ordered Cd0.75Zn0.25S0.25Te0.75 (R3m), (11-20) slab, slab thickness = 11.0 Å
functional: HSE12
calculated E_gap: 2.4 eV

Pt2Au (I4/mmm), (110) slab, slab thickness = 7.9 Å
functional: HSEsol
calculated E_gap: 0.0 eV

TiPd2Sn, (110) film, about 9 Å thick, with Pt for the outermost Pd
functional: HSE06 hybrid DFT
calculated E_gap: 0.0 eV

tetragonal YNbO4 (I41/a)
functional: HSE06 hybrid DFT
calculated E_gap: 5.6 eV
expt.: YNbO4 (C2/c): band gap 4.4 eV (transmittance)

tetragonal CaTiO3 (I4/mcm)
functional: HSE06 hybrid DFT
calculated E_gap: 3.8 eV
expt.: CaTiO3 (Pnma): band gap 3.6 eV (approximate)

ordered CdSe0.2Te0.8 (Imm2), (100) slab, slab thickness = 9.1 Å
functional: HSE06 hybrid DFT
calculated E_gap: 2.2 eV
expt.: bulk CdSe0.2Te0.8 (alloy, F-43m): band gap 1.43 eV (photoluminescence)

FeIr2Pt (I-4m2)
functional: MS-PBEl
calculated E_gap: 0.0 eV

CaSn2Br6 (C2/m), sheet, 3 layers
functional: HSE06 hybrid DFT
calculated E_gap: 3.2 eV

Ra2GeO4 (I4/mmm), (100) slab, slab thickness = 10.1 Å
functional: HISS
calculated E_gap: 2.8 eV

GaAlAsSb (Pmm2), (100) surface, 18.8 Å film
functional: HSE06 hybrid DFT
calculated E_gap: 1.1 eV

Fe2IrAl3 (P4/mmm), (110) surface, 6.2 Å film
functional: HSE06 hybrid DFT
calculated E_gap: 0.0 eV

Zr3Ti2TaN6 (C2/m), (010) surface, 14.0 Å film
functional: HISS
calculated E_gap: 0.0 eV

Ca4Mg (I4/m)
functional: DFT-LDA
calculated E_gap: 0.0 eV

BaIrAlO6 (P312), (11-20) slab, slab thickness = 7.6 Å
functional: DFT (PBEsol)
calculated E_gap: 0.0 eV

Pd4Au5, (100) film, about 8 Å thick ({110} on the underlying cubic axes), with Ag for the outermost Au
functional: HSE06 hybrid DFT
calculated E_gap: 0.0 eV

ordered CaAuP0.5Sb0.5 (P3m1), (11-20) slab, slab thickness = 8.9 Å
functional: HSE12s
calculated E_gap: 1.2 eV

Cu3Al4 (R-3m), (11-20) slab, slab thickness = 5.6 Å
functional: DFT (PBEsol)
calculated E_gap: 0.0 eV

Sr2Ba3CdPb2Te8 (C2/m)
functional: HSE06 hybrid DFT
calculated E_gap: 0.9 eV

SrAu2AgGe, (010)-oriented film, ~9 Å thick ({100} of the parent tetragonal lattice)
functional: HSE06 hybrid DFT
calculated E_gap: 0.0 eV

SnB2O3F2 (Cm)
functional: rev-vdW-DF2
calculated E_gap: 4.6 eV
expt.: SnB2O3F2 (P31m): band gap 5.1 eV (powder, UV-vis reflectance)

CaLaPdAu, (110)-oriented film, thickness ~10 Å, Cu replacing the outermost Au atoms
functional: DFT (PBEsol)
calculated E_gap: 0.0 eV

WMoRhCo5 (Amm2)
functional: vdW-DF2
calculated E_gap: 0.0 eV

PtSnV2Se8 (C2/m)
functional: r²SCAN+D3(BJ)
calculated E_gap: 0.0 eV

In2SbSe (P4/mmm)
functional: HSE06 hybrid DFT
calculated E_gap: 0.0 eV